DFT results

[r2SCAN] monoclinic SmNbO4 (remark: without LO-TO splitting): highest Γ-point phonon frequency = 810 cm⁻¹ [lab value: highest zone-centre phonon = 808.7 cm⁻¹ (polycrystal, Raman)]
[r2SCAN] TiTaN (P3m1), (01-11) surface: adsorption energy of the undissociated CO2 molecule with the r²SCAN meta-GGA = -2.39 eV
[r2SCAN] orthorhombic SrLaPt (Pmmn): formation energy from the elements = -0.85 eV/atom
[r2SCAN] Cu3Au2 (I4/mmm), (103) surface: work function φ = 4.68 eV